We ran r2SCAN meta-GGA on Cs6U5O28As4 (space group P-1, No. 2) and found that its average volume per atom is 19.0 Å^3/atom.

We ran r2SCAN meta-GGA on YPO4 (space group Cmcm) and found that its average volume per atom is 12.1 Å^3/atom. Measurements on YPO4 (I41/amd) find a volume of 11.94 Å³/atom (diffraction).

We ran r2SCAN meta-GGA on Pt3TiCa2Si4 (space group P-4m2, No. 115) and found that its average volume per atom is 17.8 Å^3/atom.

When PtV3Zr2 (space group P6_3/mmc, No. 194) is calculated with r2SCAN meta-GGA, the average volume per atom is 16.6 Å^3/atom.

We ran r²SCAN+U on RbTi4O8 (space group Cm) and found that its average volume per atom is 12.1 Å^3/atom.

We ran r²SCAN+rVV10 on CeCsGeS4 (space group P2_1/m, No. 11) and found that its average volume per atom is 28.1 Å^3/atom.

When CaSbF5 (space group P21/c) is calculated with r2SCAN meta-GGA, the average volume per atom is 14.5 Å^3/atom.

When C19H15FeNO3 (space group P-1) is calculated with r²SCAN+rVV10, the average volume per atom is 9.3 Å^3/atom.